Formula	Space group	System	Method	Remark	Result	experiment
orthorhombic Cs3PtRbTe	#26	-	r2SCAN+rVV10	with spin-orbit coupling	energy above competing phases 66 meV/atom	-
tetragonal Hf2Sb(1 1 2) surface	#139	-	PBEsol	-	surface energy 1.5 J/m2	-
rhombohedral Cu4KSn2	#166	-	r2SCAN+rVV10	-	mean surface energy of the equilibrium shape 0.79 J/m²; share of the equilibrium shape on its main form of face 35 %; flatness of the equilibrium shape 1.55; elongation of the equilibrium shape 1; sphericity of the equilibrium shape 0.92; formation energy of a 5 nm particle 0.078 eV per atom	-
Ti8C7	P4332	dilute Cu solute	r2SCAN	-	change of volume by one atom of Cu 9.2 Å³; excess of the heat at saturation over that from the element 0.00 eV	-
WSi2O7	P42212	-	r2SCAN	-	bulk modulus 81 GPa	-
ScCrO4Cl	C2/m	-	HSE06	-	calculated least direct gap 2.60 eV	-
tetragonal AlCLi	#129	-	r2SCAN	-	electronic permittivity by r2SCAN 6.23	-
Hf5Si3	P63/mcm	compare: mixture	PBEsol against the same mixture relaxed again	-	energy in PBEsol above the mixture of its competing phases 34 meV per atom	-
orthorhombic zinc monouranate	#60	-	r2SCAN	-	shear modulus 53 GPa; Young's modulus 141 GPa	-
AlCrS3	Cmc21	-	r2SCAN+rVV10	-	barrier to sliding 3.58 meV/Å²	-
monoclinic Ni2O8PtRh	#10	-	r2SCAN	-	volume 10 Å³/atom	-
cubic BaCu4La3O12(1 1 1) surface	#204	-	r2SCAN	-	surface energy 1.4 J/m2	-
cubic Al7Cu24Te	#221	-	r2SCAN	-	shear modulus 52 GPa; Young's modulus 138 GPa	-
tetragonal Ge9S16Te4	#82	-	r2SCAN	-	volume 27 Å³/atom	-
orthorhombic NiRuW2	#59	-	r2SCAN	-	shear modulus 124 GPa; Young's modulus 328 GPa	-
triclinic strontium metasilicate	#2	-	r2SCAN	-	bulk modulus 74 GPa	SrSiO3 (Pm-3m): bulk modulus = 211 GPa (diamond-anvil cell P-V data)
orthorhombic Ba6Cu6La3O25Ta3	#47	-	r2SCAN	-	mass that the first step gives off as O2 0.6 %	-
monoclinic Ni6SbW	#11	-	r2SCAN	-	calculated band gap 0.0 eV	-
Mo3Ni3C	Fd-3m	-	r2SCAN	the magnetic order is undecided	largest atomic moment 0.20 μB; magnetisation 0.10 T; size of the spin polarisation at Fermi level 14 %; lead of parallel spins over the best other order 1 meV per magnetic atom	-
triclinic CrO24Sn7Sr8(0 1 1) surface	#2	-	r2SCAN	may be polar	surface energy 1.4 J/m2	-
hexagonal CuMoN2(11-22) surface	#187	slab: large	r2SCAN	-	adsorption energy of H2O by r2SCAN -0.87 eV; adsorption energy of NH3 by r2SCAN -1.28 eV; adsorption energy of H2O less that of NH3 by r2SCAN 0.41 eV	-
tetragonal ordered Cd0.25Zn0.75S	#121	-	r2SCAN	-	calculated band gap 2.3 eV	Cd0.25Zn0.75S (alloy, P63mc): band gap = 3.2 eV (film, optical absorption)
trigonal S11Se11Te2W12	#157	-	HSE06	-	calculated band gap 1.0 eV	-
monoclinic K3Mg2O6Sb	#12	-	r2SCAN+rVV10	-	volume 13 Å³/atom	-